Calculated properties

## TiPt₅P (P4/mmm)
r2SCAN+rVV10 results
calculated band gap Eg: 0.00 eV

## PdIn (Pm-3m), +2% biaxial strain in the (111) plane
r2SCAN results
calculated band gap Eg: 0.00 eV
experimental value: unstrained PdIn (B2, Pm-3m): band gap = 0 eV (a metal, no gap)

## Cd₅ZnSSe₅ (R3), -0.5% biaxial strain in the (0001) plane
HSE06 results
calculated band gap Eg: 1.75 eV

## BaMgPdZn (Cm)
HSE06 results
calculated band gap Eg: 0.00 eV

## indium orthovanadate (InVO₄) (Pnc2), on the lattice of InNbO4
PBEsol results
calculated band gap Eg: 2.00 eV

## BaSr₃Br₄I₄ (I4mm)
HSE06 results
calculated band gap Eg: 4.75 eV

## BaRh₂As₂ (I4/mmm), on the lattice of BaRh2P2
HSE06 results
calculated band gap Eg: 0.00 eV

## CaScCu₂Ge₂ (P3̄m1)
optB86b-vdW results
calculated band gap Eg: 0.00 eV

## Sb₃GaP₄ (P3m1)
HISS+SOC results
calculated band gap Eg: 0.89 eV

## PdNiGa (P4/nmm)
HSE06 results
calculated band gap Eg: 0.00 eV

## Ta₃W₅ (Cmmm)
BLYP results
calculated band gap Eg: 0.00 eV

## zincblende tin monocarbide (F4̄3m)
WC results
calculated band gap Eg: 0.69 eV

## PtNO₂F₆ (Cmmm), at 1.5 GPa
r2SCAN results
calculated band gap Eg: 0.00 eV

## NbRu₃ (P6₃/mmc), on the lattice of VRu3
HSEsol+SOC results
calculated band gap Eg: 0.00 eV
experimental value: unstrained NbRu3 (phase not stated): band gap = 0 eV (a metal, no gap)

## L12 TiCo₃ (Pm3̄m), -1.2% biaxial strain in the (110) plane
MS-B86bl results
remark: doubtful
calculated band gap Eg: 0.00 eV

## Mg₆HfO₈ (Fm3̄m)
r2SCAN results
remark: doubtful
calculated band gap Eg: 5.29 eV

## Sc₂TeSe₃ (P1), -4.5% biaxial strain in the (010) plane, other dimensions held
PBEsol results
calculated band gap Eg: 0.00 eV

## Ruddlesden–Popper LiLaTiO₄
optB88-vdW results
calculated band gap Eg: 2.45 eV

## RhPt5 (Cmmm), -1.5% biaxial strain in the (010) plane
LDA results
calculated band gap Eg: 0.00 eV

## stannite-type AZTS
HSE06 results
calculated band gap Eg: 1.40 eV

## MgPbC₄N₄S₄ (I4̄), on the lattice of MgHgC4N4S4
r2SCAN results
calculated band gap Eg: 2.83 eV

## CdZn₃O₄ (R3m), -1.6% biaxial strain in the (11-20) plane
r2SCAN+D3(BJ)-ATM results
calculated band gap Eg: 0.53 eV
experimental value: CdZn3O4 (alloy, P63mc): band gap = 2.46 eV (film, near-band-edge luminescence)

## Na2LaBiTeS3 (Pm), +1% uniaxial strain along [001]
evGW@r2SCAN results
calculated band gap Eg: 3.12 eV

## BaAu₂SiTe₃Se (P1), +0.8% uniaxial strain along [100]
GW (G₀W₀@HSE06) results
calculated band gap Eg: 1.67 eV